Simulation summary

compound & space group & system & theory & remark & volume [Å³ per atom] & expt. \\
\hline
AuIF6 & Fm-3m & - & GGA-PBEsol & - & 21.1 & - \\
InGa4AlN6 & P3 & -0.5% uniaxial strain along [0001] & PET-OMAD-S (machine-learned potential) & - & 11.8 & - \\
Cu$_5$Co$_7$ & P3m1, trigonal & - & EAM (force field) & - & 11.5 & - \\
Ag$_5$Pd$_3$ & Amm2, orthorhombic & - & PET-OMat-S (machine-learned potential) & - & 16.8 & - \\
In3RbNa2BiAs & P3m1 & - & GGA-PBEsol & - & 33.5 & - \\
Ge2STe & R3m & -0.75% biaxial strain in the (0001) plane & optB86b-vdW & - & 23.6 & - \\
C23H6F10O2S2 & P-1 & at 1 GPa & PET-MAD-S 1.6+D3(BJ) (machine-learned potential) & - & 10.7 & C23H6F10O2S2 (P-1) at ambient pressure: volume = 12.06 Å³/atom (293 K, diffraction) \\
RbCuMnTe$_2$ & I-4m2, tetragonal & -1.2% uniaxial deformation along [001] & GGA-PBEsol & - & 27.4 & - \\
Sc5SiSeS3 & Cm & -3.6% biaxial strain in the (010) plane & GGA-PBEsol & - & 17.0 & - \\
zirconium germanate (ZrGeO$_4$) & R-3m, rhombohedral & - & optB86b-vdW & - & 10.2 & ZrGeO4 (I41/a): volume = 10.41 Å³/atom (diffraction) \\
Pt$_2$GeSi$_2$ & P6$_3$/mmc, hexagonal & - & MACE-MPA-0 (machine-learned potential) & - & 16.7 & - \\
Ti$_4$NbN$_4$ & I4/m, tetragonal & - & rev-vdW-DF2 & - & 10.7 & - \\
In$_5$Ga$_3$As$_5$Sb$_3$ & R3m, rhombohedral & - & GGA-PBEsol & - & 28.5 & - \\
Mg5Zr4 & I4/mmm & -1% biaxial strain in the (110) plane & r2SCAN+D3(BJ) & - & 22.0 & - \\
Hf3B2N & P-3m1 & -1.2% uniaxial strain along [0001] & HSE & - & 13.1 & - \\
MnAu2Ag6 & P-1 & - & HSE & - & 17.6 & - \\
Ti3TaAl2N2 & P-3m1 & -0.5% uniaxial strain along [11-20] & r²SCAN & - & 13.2 & - \\
Ti$_5$VAg$_8$ & Cmmm, orthorhombic & -2.4% (001) biaxial strain & SevenNet-0 (machine-learned potential) & not the ground state & 17.1 & - \\
GeZr$_2$C$_2$Sn & I-4m2, tetragonal & - & HSE & - & 19.2 & - \\
ScIrRh2 & P4/mmm & - & LAK & - & 15.6 & - \\
SnPbSSe & P2/m, monoclinic & - & r²SCAN & - & 27.0 & - \\
WRu8 & I4/mmm & - & r²SCAN & - & 13.8 & - \\
HfTiCoIn & P4mm & -2% uniaxial strain along [110] & GGA-PBEsol & - & 16.7 & - \\
CsAlS$_2$ & C2/c, monoclinic & - & DFT-LDA & - & 28.1 & - \\
NiAg$_4$ & Immm, orthorhombic & - & EAM (force field) & - & 16.1 & - \\
Pt$_2$Si$_3$ & P6$_3$/mmc, hexagonal & at 8 GPa & AM05 & - & 15.1 & - \\
IrCoAl$_2$ & P4/mmm, tetragonal & +2% (001) biaxial strain & MS1 & - & 12.7 & - \\
Ba2CaB2Se6 & C2/m & - & PET-OMat-S (machine-learned potential) & - & 28.4 & - \\
Pb3SeO6 & R-3 & - & HSE & doubtful: two programs disagree under PBEsol & 14.6 & - \\
Ta$_2$WB$_6$ & R-3m, rhombohedral & -2% uniaxial deformation along [11-20] & GGA-PBEsol & - & 8.9 & - \\
AlPGeS & P3m1, trigonal & - & PET-OMAD-S+D3(BJ) (machine-learned potential) & - & 20.1 & - \\
WZrS4 & Cmm2 & - & vdW-DF3-opt1 & - & 19.8 & - \\